Computed values

Task: estimate the r²SCAN result for B2 MnAu (+3% biaxial strain in the (111) plane, other dimensions held).
Answer: net spin moment 0.00 μB/atom

Q: What does GGA-PBE give for Ag2ZnPbS4 (I-42m) (+2.4% biaxial strain in the (100) plane)?
A: The computed E_gap is 0.00 eV.

Task: estimate the optB88-vdW result for AgGaSSe (P3m1) (remark: doubtful: it includes the strain energy of another functional's geometry).
Answer: formation energy -0.16 eV atom⁻¹

Q: What does spline MEAM (force field) give for hexagonal diamond silicon (+3.6% biaxial strain in the (0001) plane)?
A: The energy difference ΔE with respect to the unstrained lattice is 36.44 meV per atom and the mean in-plane stress (negative in compression) is 7.783 GPa.

Task: estimate the GGA-PBEsol result for Sc4InAl2GaN8 (P2/m) (+1% uniaxial strain along [010]).
Answer: CBM effective mass 0.27 m_e

When unstrained RbSn2P3O12 (R-3) is measured, the volume is 13.39 Å³/atom (293 K, diffraction).
Q: What does r²SCAN give for NASICON-type RbSn2P3O12 (+1.6% uniaxial strain along [0001])?
A: The mean atomic volume is 13.5 Å³/atom.

Q: What does PBE+D3(BJ) give for Ga4Se3S (P3m1) (-1% biaxial strain in the (0001) plane)?
A: The mean atomic volume is 23.5 Å³/atom.

Task: estimate the rigid-ion Morse (force field) result for Ca2ZrTiO6 (Pmm2) (remark: doubtful: it relaxed to a cell whose proportions differ from the given one's by over 8%).
Answer: mean atomic volume 12.9 Å³/atom

Experimentally, unstrained ZrTiO4 (zirconium titanate, Zr/Ti disordered, Pbcn) has a highest zone-centre phonon of 790 cm⁻¹ (powder, Raman spectroscopy).
Q: What does GGA-PBEsol give for zirconium titanate (ZrTiO4) (C2/m) (-0.75% biaxial strain in the (010) plane) (remark: without LO-TO splitting)?
A: The highest phonon wavenumber at q = 0 (without LO–TO splitting) is 854 cm-1.

Task: estimate the RPBE result for InAlO3 (R3c) (on the lattice of GaAlO3).
Answer: computed E_gap 3.13 eV

Task: estimate the GGA-PBEsol result for ZrSnSe4 (Imma).
Answer: electronic DOS in a window of about ±0.4 eV centered on the Fermi energy 0.294 states/eV per atom

Q: What does vdW-DF-cx give for Sr2TiTaO6 (P4/mmm)?
A: The electronic DOS in a window of about ±0.2 eV centered on the Fermi energy is 0.198 states/eV per atom.